First-principles data

Task: estimate the r²SCAN result for tetragonal double perovskite Sr2ZnWO6.
Answer: atomic volume 12.5 A^3/atom
Experiment gives Sr2ZnWO6 (Fm-3m) a volume of 12.59 Å³/atom (diffraction).

Task: estimate the r²SCAN result for rhombohedral SrPdCuGa (R3m, No. 160).
Answer: abs(C_Q) for Pd 164 MHz, highest Pd NQR frequency 49.1 MHz, zz component of the Cu electric-field-gradient tensor in its principal axis system 6.59 ×10²¹ V/m², (V_xx − V_yy)/V_zz at the Cu site 0.00, abs(C_Q) for Cu 35.0 MHz and highest Cu NQR frequency 17.5 MHz

Task: estimate the r²SCAN+rVV10 result for AgMo6Te6 (C2/m).
Answer: zz component of the Ag electric-field-gradient tensor in its principal axis system -5.27 ×10²¹ V/m² and (V_xx − V_yy)/V_zz at the Ag site 0.02

Task: estimate the r²SCAN result for tetragonal Mg5IrAg4 (P4/mmm, No. 123).
Answer: perceptual lightness L* 87, a* -2, b* -1 and C* 2